Simulation summary

At the PBEsol level, the (100) surface of Cd3Hg2Se5 in I-4m2 (4.3 Å film) shows a calculated band-gap energy of 1.47 eV.
At the LDA level, a (010) slab of Ge₂SiC₃ in Cm, No. 8 (d_slab = 8.0 Å) shows a calculated band-gap energy of 0.00 eV.
At the HSE06@PBE level, a (112̄0) slab of ordered Hg₀.₅Zn₀.₅S in P3m1, No. 156 (d_slab = 7.9 Å) shows a calculated band-gap energy of 2.51 eV.
According to r2SCAN, the (100) surface of Hf4PtCd in C2/m (16.9 Å film) has a calculated band-gap energy of 0.00 eV.
At the r2SCAN level, La₃TeS₂ in I4/mmm, No. 139 shows a calculated band-gap energy of 0.00 eV.
According to optB88-vdW, a (100) slab of ordered Mg₀.₅Zn₀.₅F₂ in Cmmm, No. 65 (d_slab = 12.9 Å) has a calculated band-gap energy of 4.65 eV.
At the PBEsol level, a (001) slab of YTaO₄ in P2₁, No. 4 (d_slab = 10.6 Å) shows a calculated band-gap energy of 2.56 eV. In the lab, bulk YTaO4 (phase not stated) shows an optical gap of 5.0 eV (luminescence excitation spectrum).
At the r²SCAN0 level, the (100) surface of Ga5NP3As in Imm2 (5.6 Å film) shows a calculated band-gap energy of 1.30 eV.
At the PBE level, antifluorite Rb₂Se shows a calculated band-gap energy of 1.79 eV.
According to optB88-vdW, a 2D sheet of WMo₂S₃Se₃ in Cm, No. 8 (1 ML) has a calculated band-gap energy of 1.67 eV.
According to PBE, a (0001) slab of Lu₂S₃ in R3̄c, No. 167 (d_slab = 12.0 Å) has a calculated band-gap energy of 2.23 eV. In the lab, bulk Lu2S3 (corundum, R-3c) shows a band gap of 3.18 eV.
According to optB86b-vdW, a thin (001)-oriented layer of MoPt (thickness ≈ 10 Å, indexed as {10-10} in the underlying hexagonal cell, Ge substituted for the outermost Pt) has a calculated band-gap energy of 0.00 eV.
According to HSE06, a (110) slab of ordered Sn₀.₅Ge₀.₅Te in P4/mmm, No. 123 (d_slab = 12.2 Å) has a calculated band-gap energy of 0.69 eV.
According to HSE06@PBE, a (0001) slab of quartz-type GeO₂ (d_slab = 7.6 Å) has a calculated band-gap energy of 4.63 eV. Experimentally, bulk GeO2 (hexagonal, quartz type, P3121) has a band gap of 6.6 eV.
According to r²SCAN+rVV10, the (100) surface of CoPtGe2 in Pmn21 (7.2 Å film) has a calculated band-gap energy of 0.00 eV.
According to revPBE+D3(BJ), a (111) slab of Cs₂SnI₆ in Fm3̄m, No. 225 (d_slab = 7.0 Å) has a calculated band-gap energy of 0.46 eV.
According to LDA, a 2D sheet of SnSb₂Te₄ in R3̄m, No. 166 (1 ML) has a calculated band-gap energy of 0.59 eV.
At the r2SCAN level, a thin (110)-oriented layer of TaC (thickness ~9 Å, V replacing the outermost Ta atoms) shows a calculated band-gap energy of 0.00 eV.
At the GLLB-SC level, Sb2Se2Te in R3m shows a calculated band-gap energy of 0.45 eV.
At the r2SCAN level, K₂H₄PN in Pm, No. 6 shows a calculated band-gap energy of 2.60 eV.
According to PBEsol, a (010) film of TaTiSi2 (about 10 Å thick (on the ordered crystal's own axes)) has a calculated band-gap energy of 0.00 eV.
According to HSE06@PBE, ordered CdS₀.₅Se₀.₅ in R3m, No. 160 has a calculated band-gap energy of 1.52 eV.
According to r²SCAN+D3(BJ), a 2D sheet of 4H-SnS₂ in P6₃mc, No. 186 (2-layer) has a calculated band-gap energy of 1.76 eV. In experiments on bulk SnS2 (4-layer polytype, P63mc), the band gap is 2.22 eV (optical absorption).
According to PBEsol+U, ordered K₀.₅Rb₀.₅MnF₃ in Fm3̄m, No. 225 (remark: not the ground state) has a calculated band-gap energy of 2.67 eV.
According to HSE06@PBE, a (112̄0) slab of SrCdF₄ in R3̄m, No. 166 (d_slab = 7.9 Å) has a calculated band-gap energy of 6.13 eV.
According to r2SCAN, a (010) slab of TiPdSi₂ in Pmn2₁, No. 31 (d_slab = 17.2 Å) has a calculated band-gap energy of 0.00 eV.
According to LAK, PbSnTe₂ in P4/mmm, No. 123 has a calculated band-gap energy of 0.22 eV.
At the PBE0@PBE level, ordered Si₀.₂₅Ge₀.₇₅SSe in P1, No. 1 shows a calculated band-gap energy of 3.00 eV.
At the HSE06 level, CaSnTe₂ in P4/mmm, No. 123 shows a calculated band-gap energy of 0.25 eV.
According to HSE06, a (001) slab of rutile (TiO₂) (d_slab = 8.9 Å) has a calculated band-gap energy of 4.03 eV. As measured, bulk TiO2 (rutile, P42/mnm) has a band gap of 2.9 eV (indirect).
At the HSEsol level, GeSb₂S₂Te₂ in R3m, No. 160 shows a calculated band-gap energy of 0.39 eV.
At the HSE06@PBE level, a (112̄0) slab of ordered CdSe₀.₅Te₀.₅ in R3m, No. 160 (d_slab = 8.9 Å) shows a calculated band-gap energy of 2.04 eV.